Calculated properties

Compound & Symmetry & System & Theory & Result & experiment \\
\hline
Nb2InLuO8 & Cm, no. 8 & - & LC-ωPBE & calculated smallest valence-to-conduction band gap at the same k-point 11.04 eV & - \\
CdZnLi2Rb2Se4 & C222, no. 21 & - & GW (G0W0@r²SCAN) & calculated smallest valence-to-conduction band gap at the same k-point 3.213 eV & - \\
rutile SnO2 & P42/mnm & -2% uniaxial strain along [001] & DD-RSH-CAM & calculated smallest valence-to-conduction band gap at the same k-point 4.177 eV & SnO2 (P42/mnm): band gap 3.5 eV (n-type electrode) \\
cadmium peroxide & Pa-3, no. 205 & on the lattice of MgO2 & r2SCAN & calculated smallest valence-to-conduction band gap at the same k-point 2.591 eV & - \\
AlGa2N3 & C2221, no. 20 & - & PBEsol & calculated smallest valence-to-conduction band gap at the same k-point 2.445 eV & AlGa2N3 (alloy, P63mc): band gap 4.09 eV (film, photoluminescence peak) \\
potassium hexaiodotellurate & Fm-3m, no. 225 & - & AM05 & calculated smallest valence-to-conduction band gap at the same k-point 1.431 eV & - \\
NbFrN2 & Fd-3m, no. 227 & - & M08-SO & calculated smallest valence-to-conduction band gap at the same k-point 4.729 eV & - \\
V5NbHf2S12 & P1, no. 1 & +2.4% biaxial strain in the (001) plane & DD-r²SCANH+SOC & calculated smallest valence-to-conduction band gap at the same k-point 1.223 eV & - \\
RbZnScBr6 & P312 & - & RS-DDH & calculated smallest valence-to-conduction band gap at the same k-point 5.492 eV & - \\
Sr2SeI2 & P-3m1 & - & r²SCAN+D4 & calculated smallest valence-to-conduction band gap at the same k-point 3.937 eV & - \\
InScY2N4 & I4/mmm, no. 139 & - & HSE06 & calculated smallest valence-to-conduction band gap at the same k-point 1.589 eV & - \\
orthorhombic InS & Pnnm & - & r²SCAN+D4 & calculated smallest valence-to-conduction band gap at the same k-point 2.079 eV & smallest direct gap 2.44 eV (single crystal, 300 K, optical measurements) \\
InCsCl2 & R-3m, no. 166 & on the lattice of CsInBr2 & LDA & calculated smallest valence-to-conduction band gap at the same k-point 2.943 eV & - \\
TiZrO4Br4 & C2, no. 5 & - & HSE06+D3(BJ) & calculated smallest valence-to-conduction band gap at the same k-point 3.299 eV; harmonic mean of the directional hole effective masses 1.255 m0 & - \\
ordered Sn0.125Ge0.125Si0.75 & Pmm2, no. 25 & - & ωB97X & calculated smallest valence-to-conduction band gap at the same k-point 5.229 eV & - \\
ordered Cd0.6Zn0.4S & R3m, no. 160 & - & DSH & calculated smallest valence-to-conduction band gap at the same k-point 2.791 eV & - \\